HgMgS₂ in P3m1 by DFT-HSE06 -> calculated E_g 1.51 eV
Mg2PN3 in Cmc21 by DD-RSH-CAM -> calculated E_g 6.07 eV [experiment: optical gap = 5.0 eV (at an unstated temperature, by diffuse reflectance spectroscopy)]